compound  space group  system  method  remark  result  measured
ScB7P8  Imm2  -  vdW-DF-C09  doubtful: it includes the strain energy of another functional's geometry  formation energy 0.26 eV per atom  -
BaMgSeTe  R3m  -  optB86b-vdW  -  hole mass (harmonic mean over directions) 0.343 m_e  -
rhenium boride (Re₃B)  Cmcm  -  r2SCAN meta-GGA  -  density of states within about 0.2 eV of the Fermi level 0.524 states/eV per atom  -
MgZn₃S₃Te  P3m1  under uniaxial strain of +3% in the [112̄0] direction  PBE+D3(BJ)  -  volume 22.9 Å³ per atom  -
niobium carbide (NbC)  Fm3̄m  keeping the HfC lattice  DFT (PBEsol)  -  density of states within about 0.2 eV of the Fermi level 0.407 states/eV per atom; mean Fermi velocity 7.493 10⁵ m/s; shear modulus (Hill average) 161.2 GPa; Young's modulus (Hill average) 381.5 GPa; elastic constant C11 438.1 GPa; elastic constant C12 82.52 GPa  unstrained NbC (Fm-3m): Young's modulus = 488 GPa (room-temperature experiment of Brown et al. 1966); unstrained NbC (cubic, Fm-3m): shear modulus = 200 GPa (293 K); unstrained NbC (rock salt, Fm-3m): C11 = 620 GPa (single crystal), C12 = 200 GPa (single crystal)
YB6  Pm-3m  +1.5% biaxial strain in the (111) plane  CHGNet 0.3.0 (machine-learned potential)  -  energy relative to the unstrained cell -0.496 meV/atom; mean in-plane stress, positive in tension 0.491 GPa  -
δ-NbN  -  -  DFT (PBE)  -  bulk modulus 306 GPa  bulk modulus = 348 GPa
CrW₃C₂N₂  Fmm2  (001) in-plane biaxial strain of -1.2%  DFT (PBEsol)  -  volume 9.5 Å³ per atom  -
barium indium oxide (Ba₃In₂O₆)  I4/mmm  -2.4% biaxial strain in (100), no Poisson relaxation  DFT (PBEsol)  doubtful  shortest distance from Ba to its first shell of neighbours 2.505 Å  -
CdCu₃S₂Se₂  P3m1  -  PET-OMAD-S (machine-learned potential)  -  bulk modulus 72 GPa  -
GeBi₂Te₄  -  isolated sheet  r2SCAN meta-GGA  -  electron affinity 4.17 eV  -
B1 InN  -  -  WC  doubtful: it includes the strain energy of another functional's geometry  energy relative to the wurtzite structure 166.8 meV/atom  -